DFT results

TaNbCN [P3m1]
functional: r2SCAN+D3(BJ)
remark: doubtful: it includes the strain energy of another functional's geometry
formation energy per atom: -0.49 eV atom⁻¹

HfZr₂NbN₄ [No. 119]
functional: DFT-PBE
remark: doubtful: it includes the strain energy of another functional's geometry
formation energy per atom: -1.55 eV atom⁻¹

galena (PbS)
functional: rev-vdW-DF2
formation energy per atom: -0.72 eV atom⁻¹
experimental value: formation enthalpy -100.4 kJ/mol (298 K)

VNbCN [No. 156]
functional: DFT-PBE
formation energy per atom: -0.74 eV atom⁻¹

A15 V₃Sn
functional: MACE-MPA-0 (machine-learned potential)
formation energy per atom: -0.06 eV atom⁻¹
experimental value: formation enthalpy -66.9 kJ/mol (cubic, 298 K)

K₂CdCl₄ [No. 139]
functional: PET-OMat-S (machine-learned potential)
formation energy per atom: -1.74 eV atom⁻¹

ordered Hf₀.₇₅Ti₀.₂₅N [No. 221]
functional: PET-OMAD-S (machine-learned potential)
formation energy per atom: -1.93 eV atom⁻¹

Hf₂Si [No. 140]
functional: PET-OMAD-S (machine-learned potential)
formation energy per atom: -0.80 eV atom⁻¹
experimental value: formation enthalpy -190 kJ/mol (298 K)

Cu₃InGa₂O₆ [No. 12]
functional: DFT-PBEsol
formation energy per atom: -1.32 eV atom⁻¹

Ta₃VC₄ [No. 65]
functional: DFT-PBE
formation energy per atom: -0.58 eV atom⁻¹

KF [No. 225]
functional: DFT-PBE
formation energy per atom: -2.72 eV atom⁻¹
experimental value: formation enthalpy -567 kJ/mol, or -2.94 eV/atom (298.15 K, National Bureau of Standards evaluated thermochemical data)

LiBaBi [No. 194]
functional: PET-OMAD-S (machine-learned potential)
formation energy per atom: -0.87 eV atom⁻¹